Simulation summary

LDA gives rhombohedral Cd6ZnSe7 in R3m a formation energy of -0.54 eV/atom. PET-OMat-S (machine-learned potential) predicts that tetragonal PbCdZn6Se8 in P-42m (remark: doubtful: the cell is unstable against strain in DFT) has a Voigt–Reuss–Hill shear modulus of 7.60 GPa, an isotropic Young's modulus in the Voigt–Reuss–Hill (VRH) scheme of 21.69 GPa, a second-order elastic constant C11 of 64.83 GPa, a second-order elastic constant C12 of 40.64 GPa, a second-order elastic constant C13 of 40.49 GPa and a second-order elastic constant C33 of 66.01 GPa. r2SCAN predicts that orthorhombic Ta3NbV4Al4 in Pmm2 has a mass density of 8.502 g/cm^3, a mean NN distance of 2.651 Å, a unit cell dimension a of 4.959 Å, a b-axis length of 5.095 Å, a c-axis length of 7.324 Å and a mean bond length at the Ta site for 16-fold coordination of 3.009 Å. r2SCAN+rVV10 gives tetragonal CdFeSn in P4/nmm an average volume per atom of 19.8 Å³ per atom. r2SCAN gives L12 titanium trialuminide (remark: without LO-TO splitting) a highest-frequency Γ mode without LO–TO splitting of 362 cm^-1. r2SCAN gives EuGe2-type barium silicide (ε_[11-20] = -0.8%, uniaxial) an average volume per atom of 25.5 Å³ per atom. Experiment gives unstrained BaSi2 (P-3m1) a volume of 25.20 Å³/atom (diffraction). SevenNet-0 (machine-learned potential) gives Lu2ZnTiO6 in R-3 (remark: without LO-TO splitting) a highest-frequency Γ mode without LO–TO splitting of 679 cm^-1. HSE06 predicts that orthorhombic K3RbI4 in Cmmm has a theoretical E_g^dir of 4.995 eV. OFR2 gives rhombohedral PdPtF6 in R-3 (ε_[0001] = +0.5%, uniaxial) an average volume per atom of 12.9 Å³ per atom. When unstrained PdPtF6 (R-3) is measured, the volume is 13.11 Å³/atom (diffraction). r2SCAN gives In3GaNSb3 in Pm a lowest optical-branch frequency at the BZ center (negative for an imaginary mode) of 27.39 cm^-1. PBEsol gives Ga3AlP2N2 in Amm2 a lowest optical-branch frequency at the BZ center (negative for an imaginary mode) of 96.05 cm^-1. PET-OMAD-S (machine-learned potential) predicts that LiSeSbS in Pm (remark: without LO-TO splitting) has a highest-frequency Γ mode without LO–TO splitting of 334 cm^-1. PET-OMAD-S (machine-learned potential) gives Ca3LaPd2Zn4 in C2 a formation energy of -0.46 eV/atom. PBEsol gives rhombohedral CaB2GeO6 in R-3 a static dielectric constant κ of 9.3. SG4 gives In2Ga2As3Sb in P3m1 (+1.6% uniaxial strain along [1-100]) (remark: without LO-TO splitting) a highest-frequency Γ mode without LO–TO splitting of 246 cm^-1. LDA gives rhombohedral PdPt2Bi2 in R-3m (under biaxial strain of +1% in the (0001) plane) a theoretical E_gap of 0.00 eV. PBEsol predicts that tetragonal BaZrAg in P4/nmm (remark: doubtful) has a bare c-axis plasma frequency ω_p,c of 1.491 eV. HSE06+BSE predicts that triclinic calcium pyrovanadate in P-1 (ε_[010] = +3%, uniaxial) has an electron–hole binding energy of the lowest direct excitonic state of 1.825 eV, an energy of the first bright exciton of 3.492 eV and a real part of the complex refractive index at 589 nm with excitonic effects of 2.121. MACE-MPA-0 (machine-learned potential) gives Co2HfSi2 in I4/mmm (+1.2% shear strain between [100] and [001]) a total energy per atom referenced to zero strain of 0.635 meV/atom and a tangential stress of 1.258 GPa. PBEsol gives tetragonal YScRuAg in P4mm a second-order elastic constant C13 of 76.11 GPa, a second-order elastic constant C33 of 131.6 GPa, a second-order elastic constant C44 of 41.80 GPa, a free-carrier plasma energy averaged over all directions of 4.735 eV, an ab-plane unscreened plasma frequency of 4.138 eV and a bare c-axis plasma frequency ω_p,c of 5.745 eV. r2SCAN gives B1 aluminium arsenide an average volume per atom of 18.2 Å³ per atom. In experiments on AlAs (F-43m), the volume is 22.67 Å³/atom (diffraction). PBEsol gives Y2TiNbGe2 in P-4m2 a DOS within ~0.2 eV of E_F of 0.941 states/eV per atom and a largest on-site spin moment of 0.000 Bohr magnetons. PBEsol gives tetragonal Hf2RhNiCu2Al2 in P-4m2 an average volume per atom of 14.5 Å³ per atom. HSE06 predicts that trigonal HfZr4Se10 in P-3m1 (uniaxially strained by +3% along [11-20], zero transverse strain) has a theoretical E_gap of 1.05 eV.